Computed values

* monoclinic Mg₅NiO₆ (magnesium nickel oxide) (space group C2/m): DD-r²SCANH calculated largest E_g near the Fermi energy 7.064 eV, calculated E_LUMO − E_HOMO 7.064 eV, largest atomic spin magnetic moment 1.748 μ_B
* ZrSiO4 (space group I41/amd), Sb substituting for Zr, 1 in 8: hybrid DFT (HSE06) calculated largest E_g near the Fermi energy 2.657 eV, calculated E_LUMO − E_HOMO 1.244 eV, net μ_spin per cell 1 μ_B, largest atomic spin magnetic moment 0.282 μ_B [experimental value: undoped ZrSiO4 (body-centred tetragonal, I41/amd): band gap 6.5 eV (approximate experimental value)]
* orthorhombic InAlPSb (space group P222₁), point defect As(Sb), 25% As: DFT (PBEsol) calculated largest E_g near the Fermi energy 0.211 eV, calculated E_LUMO − E_HOMO 0.211 eV
* monoclinic YScN₂ (yttrium scandium nitride) (space group C2/m), neutral point defect Scᵢ, 32-atom cell: LAK calculated largest E_g near the Fermi energy 1.122 eV, calculated E_LUMO − E_HOMO 0.000 eV
* Cd4Hg3Te7 (space group Cm), S substituting for Te (site 1 of 7), 1 in 21: hybrid DFT (HSE06) calculated largest E_g near the Fermi energy 0.601 eV, calculated E_LUMO − E_HOMO 0.601 eV
* orthorhombic SnSi₅C₆ (space group Pmm2), point defect Ga(Sn), 1 in 6: DFT (r2SCAN) calculated largest E_g near the Fermi energy 1.101 eV, calculated E_LUMO − E_HOMO 0.000 eV
* orthorhombic Si₂GeSn (space group Fmm2), point defect In(Si), 1 in 16: hybrid DFT (HSE06) calculated largest E_g near the Fermi energy 0.362 eV, calculated E_LUMO − E_HOMO 0.000 eV
* rhombohedral In₇Te₁₀ (indium telluride) (space group R32), point defect Mo(Te) (site 3 of 5), 1 in 20: hybrid DFT (HSE06) calculated largest E_g near the Fermi energy 1.397 eV, calculated E_LUMO − E_HOMO 1.397 eV, net μ_spin per cell 4 μ_B, largest atomic spin magnetic moment 3.541 μ_B
* monoclinic MgCd₃Zn₄O₈ (magnesium cadmium zinc oxide) (space group Pm), point defect Ga(Cd) (site 3 of 3), 1 in 6: hybrid DFT (HSE06) calculated largest E_g near the Fermi energy 1.569 eV, calculated E_LUMO − E_HOMO 0.000 eV
* triclinic Ba₂Ag₂S₂Se (space group P1̄), point defect Te(S), 1 in 10: hybrid DFT (HSE06) calculated largest E_g near the Fermi energy 1.952 eV, calculated E_LUMO − E_HOMO 1.952 eV
* monoclinic Ge₃Si (space group C2), neutral point defect Si(Ge) (site 5 of 5), 24-atom cell: DD-RSH-CAM calculated largest E_g near the Fermi energy 0.956 eV, calculated E_LUMO − E_HOMO 0.956 eV
* monoclinic FrCuCl₃ (francium copper chloride) (space group C2/c): DFT (r2SCAN) calculated largest E_g near the Fermi energy 3.426 eV, calculated E_LUMO − E_HOMO 0.923 eV
* trigonal Ga₃Al₃AsSb₅ (space group P3m1): TASK calculated largest E_g near the Fermi energy 1.256 eV, calculated E_LUMO − E_HOMO 1.256 eV
* orthorhombic silicon(IV) selenide (space group Ibam): rVV10 calculated largest E_g near the Fermi energy 1.284 eV, calculated E_LUMO − E_HOMO 1.284 eV [experimental value: SiSe2 (phase not stated): band gap 2.4 eV]
* orthorhombic InAlN₂ (indium aluminum nitride) (space group Pmn2₁), neutral point defect V(In) (site 1 of 2), 32-atom cell: DSH calculated largest E_g near the Fermi energy 1.444 eV, calculated E_LUMO − E_HOMO 1.444 eV, net μ_spin per cell 3 μ_B, largest atomic spin magnetic moment 0.591 μ_B [experimental value: Al0.5In0.5N (alloy, wurtzite, P63mc): optical gap 2.56 eV (film, sputtered on sapphire, degenerate n-type 10^20-10^21 cm-3, Burstein-Moss shifted)]
* BaNiSe2O8 (space group R-3), neutral O interstitial, 36-atom cell: SOGGA11 calculated largest E_g near the Fermi energy 0.856 eV, calculated E_LUMO − E_HOMO 0.856 eV
* monoclinic CsKSe₅ (cesium potassium selenide) (space group Cm), neutral point defect V(Cs), 28-atom cell: M11-L calculated largest E_g near the Fermi energy 1.352 eV, calculated E_LUMO − E_HOMO 0.000 eV
* rhombohedral Rb-K-Cd-Bi compound Rb₂K₂CdBi₂ (space group R3̄m): hybrid DFT (HSE06) calculated largest E_g near the Fermi energy 0.857 eV, calculated E_LUMO − E_HOMO 0.857 eV
* stannite copper cadmium tin selenide (space group I4̄2m), point defect Na(Cu), 1 in 8: hybrid DFT (HSE06) (remark: doubtful) calculated largest E_g near the Fermi energy 0.718 eV [experimental value: undoped Cu2CdSnSe4 (I-42m): band gap 0.89 eV]
* monoclinic In₇P₄As₃ (space group Cm), neutral point defect As(In) (site 4 of 7), 42-atom cell: WC calculated largest E_g near the Fermi energy 0.297 eV, calculated E_LUMO − E_HOMO 0.297 eV
* tetragonal LaAg₅F₈ (lanthanum silver fluoride) (space group I4̄m2): r²SCAN+SOC calculated largest E_g near the Fermi energy 1.234 eV, calculated E_LUMO − E_HOMO 1.234 eV
* tetragonal Rb₂PtBr₂I₄ (space group I4/mmm), point defect Cl(Br), 1 in 8: r²SCAN+D3(BJ) calculated largest E_g near the Fermi energy 0.504 eV, calculated E_LUMO − E_HOMO 0.504 eV
* Al6AsSb5 (space group Pmm2), neutral As-on-Al antisite (site 4 of 4), 48-atom cell: DD-RSH-CAM calculated largest E_g near the Fermi energy 1.386 eV, calculated E_LUMO − E_HOMO 1.386 eV
* cubic Li₉NS₃ (space group Pm3̄m), neutral point defect Heᵢ, 52-atom cell: DFT (LDA) calculated largest E_g near the Fermi energy 2.340 eV, calculated E_LUMO − E_HOMO 2.340 eV
* cubic magnesium fluorozirconate (MgZrF₆) (space group Fm3̄m): M05-2X calculated largest E_g near the Fermi energy 13.29 eV, calculated E_LUMO − E_HOMO 13.29 eV
* trigonal Pb₆S₂Se₃Te (space group P3m1): AM05 calculated largest E_g near the Fermi energy 0.333 eV, calculated E_LUMO − E_HOMO 0.333 eV
* monoclinic In₄Al₃P₄As₃ (space group Cm), point defect Ge(P) (site 3 of 4), 1 in 12: hybrid DFT (HSE06) calculated largest E_g near the Fermi energy 1.337 eV, calculated E_LUMO − E_HOMO 0.000 eV
* monoclinic Cs₄Sb₂O₅ (space group Cm), neutral point defect V(Cs) (site 4 of 4), 44-atom cell: hybrid DFT (HSE06) calculated largest E_g near the Fermi energy 3.933 eV, calculated E_LUMO − E_HOMO 0.000 eV
* tetragonal BeZnSn₂As₄ (beryllium zinc tin arsenide) (space group I4̄), point defect Bi(Sn) (site 1 of 2), 1 in 10: hybrid DFT (HSE06) (remark: doubtful: a hybrid seldom loses a moment, so this one has probably kept a false state from its start) calculated largest E_g near the Fermi energy 0.739 eV, calculated E_LUMO − E_HOMO 0.000 eV, net μ_spin per cell 0.000 μ_B, largest atomic spin magnetic moment 0.000 μ_B
* MgCd3Se2Te2 (space group P3m1), Cl substituting for Se (site 1 of 4), 1 in 12: hybrid DFT (HSE06) (remark: doubtful: differences from other cells or methods may come from unequal k-meshes, smearings or other settings) calculated largest E_g near the Fermi energy 0.769 eV, net μ_spin per cell 0.000 μ_B, largest atomic spin magnetic moment 0.000 μ_B
* monoclinic PbTi₃O₇ (lead titanium oxide) (space group P2₁/m), point defect Ag(Pb), 1 in 4: hybrid DFT (HSE06) calculated largest E_g near the Fermi energy 1.852 eV, calculated E_LUMO − E_HOMO 0.940 eV, net μ_spin per cell 1 μ_B, largest atomic spin magnetic moment 0.522 μ_B
* monoclinic Pb₄S₃Te (space group Pm), neutral point defect Teᵢ, 32-atom cell: hybrid DFT (HSE06) calculated largest E_g near the Fermi energy 0.844 eV, calculated E_LUMO − E_HOMO 0.844 eV